Simulation summary

When cubic Y4RuS3 [Pm-3m] is calculated with r2SCAN meta-GGA, the formation energy is -1.68 eV per atom.
We ran r2SCAN meta-GGA on Be6PN3 [Ia-3] and found that its formation energy is -0.72 eV per atom.
When trigonal BaGa2H [P3m1] is calculated with GGA-PBEsol, the formation energy is -0.42 eV per atom.
When TaPdPt2 [Pmmn] is calculated with r2SCAN meta-GGA, the formation energy is -0.72 eV per atom.
We ran r²SCAN+U on tetragonal Mg14CdMnO16 [P4/mmm] and found that its formation energy is -2.83 eV per atom.
We ran r²SCAN+rVV10 on monoclinic Ir3Ge2Te [P2_1/m] and found that its formation energy is -0.20 eV per atom.
When monoclinic MgSc3Zr2N6 [C2/m] is calculated with r2SCAN meta-GGA, the formation energy is -1.97 eV per atom.
When tetragonal NiSi5P4 [I-4] is calculated with r2SCAN meta-GGA, the formation energy is -0.23 eV per atom.
We ran r2SCAN meta-GGA on cubic CoSi3 [Im-3] and found that its formation energy is 0.27 eV per atom.
When CaSnO3 [Pnma] is calculated with r2SCAN meta-GGA, the formation energy is -2.50 eV per atom.
We ran r²SCAN+U on LiGaO2 [Pnma] and found that its formation energy is -2.24 eV per atom.
When tetragonal Ru6Ag7Ge2Si3 [P4/mmm] is calculated with r2SCAN meta-GGA, the formation energy is -0.21 eV per atom.
We ran r2SCAN meta-GGA on antiperovskite Sc3InN [Pm-3m] and found that its formation energy is -1.27 eV per atom.
When monoclinic NaErO2 [C2/c] is calculated with r2SCAN meta-GGA, the formation energy is -3.12 eV per atom.
When orthorhombic Ba3NiO4 [Pmmm] is calculated with r²SCAN+U, the formation energy is -2.40 eV per atom.
We ran GGA-PBEsol on orthorhombic LiSc2CoC4 [Immm] and found that its formation energy is -0.26 eV per atom.
When CuSi4O8N2Cl [P21/m] is calculated with r²SCAN+rVV10, the formation energy is -2.30 eV per atom.
When monoclinic BP4O7N3 [Cc] is calculated with r2SCAN meta-GGA, the formation energy is -1.75 eV per atom.
We ran r²SCAN+rVV10 on Ta5As4 [I4/m] and found that its formation energy is -0.61 eV per atom.
Measurements on WO3 (P21/c) find a formation enthalpy of -842.9 kJ/mol. We ran r2SCAN meta-GGA on hexagonal tungstic oxide (WO3) [P6_3] and found that its formation energy is -2.30 eV per atom.
When rhombohedral PtSe [R-3m] is calculated with rev-vdW-DF2, the formation energy is -0.23 eV per atom.
When tetragonal K4(O2)Br2 [I4/mmm] is calculated with r²SCAN+rVV10, the formation energy is -1.59 eV per atom.
We ran r2SCAN meta-GGA on cubic GdNi2O4 [Fd-3m] and found that its formation energy is -1.90 eV per atom.
When orthorhombic CdBi2 [Pnnm] is calculated with r²SCAN+rVV10, the formation energy is 0.08 eV per atom.